Simulation summary

Crystal & Symmetry & Case & experiment & Functional & Remark & Result \\
\hline
TaNbP2 & P-6m2 & - & - & DFT-PBE & - & compression modulus 193 GPa \\
HfMoN2 & P-6 & - & - & DFT-PBE & - & E_form -1.12 eV atom⁻¹ \\
Mo3Si & Fm-3m & on the lattice of Fe3Si & - & DFT (r2SCAN) & without LO-TO splitting & highest-frequency Γ mode without LO–TO splitting 497 cm⁻¹ \\
NbMo3N4 & P2/m, no. 10 & - & - & PET-OMat-S (machine-learned potential) & - & Hill shear modulus 204.6 GPa; polycrystalline Young's modulus (Hill) 509.1 GPa; isotropic Poisson ratio (VRH) 0.244; isotropic aggregate VP 8.286 km/s; transverse acoustic velocity vT in polycrystalline form 4.819 km/s; elastic Debye temperature θD 731.8 K \\
LuSbP & C2 & - & - & DFT-PBEsol & - & average volume per atom 21.9 Å³ per atom \\
ordered Ge0.5Sn0.5FI & - & ultrathin sheet & - & hybrid DFT (HSE06) & - & theoretical bandgap energy 2.12 eV \\
ScNbB4 & P6/mmm, no. 191 & - & - & WC & - & E_form -0.99 eV atom⁻¹ \\
Ca2SnO4 & P21/c & - & Ca2SnO4 (Pbam): band gap = 5.05 eV & PBE0 & - & theoretical bandgap energy 4.93 eV \\
manganese phosphorus trisulfide (MnPS3) & - & ultrathin sheet & - & DFT-PBE & not the ground state & IP 5.30 eV \\
ordered Mg0.75Zn0.25Se & P-6m2, no. 187 & - & - & DFT-PBEsol & - & conduction-band effective mass 0.16 m₀ \\
AlB2P3 & P3m1, no. 156 & -1% axial strain in the [0001] direction & - & DFT-PBEsol & - & theoretical bandgap energy 0.18 eV \\
iridium (Ir) & - & - & C44 = 256 GPa (fcc, 298 K), Poisson's ratio = 0.2495 (cubic, 298 K), longitudinal speed of sound = 5.38 km/s (298 K), transverse speed of sound = 3050 m/s, or 3.05 km/s (fcc), Debye temperature = 420 K (calorimetric, limit T to 0 K) & SCAN & - & elastic stiffness c44 300.8 GPa; isotropic Poisson ratio (VRH) 0.227; isotropic aggregate VP 5.716 km/s; transverse acoustic velocity vT in polycrystalline form 3.395 km/s; elastic Debye temperature θD 469.0 K \\
tetragonal lead(II) oxide & - & - & - & DFT (LDA) & - & lowest zone-center optical phonon frequency (negative if imaginary) 86.68 cm⁻¹ \\
magnesium peroxide (MgO2) & R-3m, no. 166 & - & MgO2 (Pa-3): optical gap = 4.41 eV (nanostructure, UV-Vis absorption) & revTPSS & - & theoretical bandgap energy 2.55 eV \\
Y2Ni12As7 & P-6 & +1% biaxial strain in the (0001) plane & - & DFT-PBE & - & strain perpendicular to the (0001) plane -0.987 % \\
AgInPBr & I2_12_12_1, no. 24 & - & - & DFT-PBEsol & - & a 6.060 Å; lattice parameter b 6.268 Å; c-axis lattice parameter 11.63 Å; theoretical density 5.015 g/cm³; average nearest-neighbor distance 2.511 Å; shortest P–X distance (X in the first shell) 2.391 Å \\